Calculated properties

## Ca4BiNTe in Cmcm
r2SCAN+rVV10 results
formation enthalpy: -1.4 eV per atom

## tetragonal lanthanum ruthenium germanide (LaRu2Ge2) in I4/mmm, tetragonal
r²SCAN results
wavelength of the reflectance dip: 410 nm
reflectance at the dip: 40 %

## monoclinic scandium oxide (Sc6O5) in C2/m, monoclinic
r²SCAN results
Drude plasma energy ħΩ_p: 3.10 eV
v_F,rms: 3.10 ×10⁵ m/s
ρλ: 16.8 ×10⁻¹⁶ Ω m²
lowest free-carrier plasma energy: 2.80 eV
highest plasma frequency ω_p in any direction: 3.43 eV
product of bulk resistivity and mean free path (ρ_0λ) along the optimal axis: 14.1 ×10⁻¹⁶ Ω m²

## tetragonal cesium rubidium calcium bromide (CsRbCaBr4) in I4mm, tetragonal
r2SCAN+rVV10 results
principal component of the electric field gradient at the cesium site: -3.02 ×10²¹ V/m²
η_Q(Cs): 0.00
magnitude of C_Q(Cs): 0.250 MHz
frequency of the uppermost Cs NQR line: 0.054 MHz
principal component of the electric field gradient at the rubidium site: -1.35 ×10²¹ V/m²
η_Q(Rb): 0.00

## monoclinic AuKN4O12 in P2_1/c, monoclinic
r²SCAN results
rate of change of the band gap with pressure: 10.3 meV/GPa
computed change in band gap per unit volumetric strain: -0.11 eV
computed change in the smallest direct energy gap per unit volumetric strain: -0.18 eV
bulk modulus B: 11.0 GPa

## orthorhombic intermetallic YPt2In5 in Immm, orthorhombic
r²SCAN results
computed E_g^SOC: 0.00 eV

## tetragonal intermetallic Sc12PdIn3 in P4/mmm, tetragonal
r²SCAN results
shear modulus: 33.3 GPa
Young modulus: 85.9 GPa
Poisson's ratio: 0.29
mass density: 4.57 g/cm^3
bulk modulus B: 67.7 GPa
universal anisotropy index (5G_V/G_R + K_V/K_R − 6): 0.98

## tetragonal cobalt gallium aluminum oxide (CoGaAlO4) in P4_122, tetragonal
r2SCAN+U shifted to the HSE06 gap results
RI (long-wavelength limit): 1.87
electronic dielectric constant: 3.49
n at 589 nm: 1.90
Δn(λ → ∞): 0.014
birefringence at 589 nm: 0.016
constringence: 45

## rhombohedral strontium yttrium sulfide (SrYS2) in R-3m, rhombohedral
r²SCAN results
R at λ = 450 nm: 5 %
R at λ = 550 nm: 10 %
R at λ = 633 nm: 52 %
R at λ = 650 nm: 57 %

## hexagonal AlC2Nb4S in P-6m2, hexagonal
r²SCAN results
unscreened intraband plasma energy: 4.48 eV
lowest principal unscreened plasma frequency: 1.74 eV
position of the lowest plasmon resonance: 21.56 eV
plasmonic FOM (−Re ε/Im ε) at 633 nm: 0.26
α_s (opaque sample): 41 %
T_vis of a 10 nm film: 31 %

## CaY4Pd5 in P4/mmm
r²SCAN results
spectral extent of optical hyperbolicity: 0.00 eV
mean ε2 over 800–2500 nm (interband only, no Drude term): 14

## tetragonal intermetallic FeIr5Al4 in P4/mmm, tetragonal
r²SCAN results
fractional change in magnetic moment per fractional change in volume: 0.32
bulk modulus B: 250 GPa

## spinel Ge3Li2NiO8
r2SCAN+U results
cell volume per atom: 10 Å³ per atom
measured: volume 9.84 Å³/atom (diffraction)

## orthorhombic potassium silver oxide (KAgO2) in Pmmm, orthorhombic
r2SCAN shifted to the HSE06 gap results
computed E_onset − E_g: 0.96 eV
absorption threshold for vertical transitions at α = 10 μm⁻¹: 3.60 eV
direct absorption coefficient at 589 nm: 0.00 per μm
ideal PCE at 0.5 μm absorber thickness (direct transitions only): 2.7 %

## orthorhombic cesium zinc hafnium sulfide (Cs2ZnHfS4) in Fddd, orthorhombic
r2SCAN+rVV10 results
cell volume per atom: 32 Å³ per atom

## tetragonal silver uranium fluoride (AgUF6) in P4_2/mcm, tetragonal
r2SCAN+U results
cell volume per atom: 16 Å³ per atom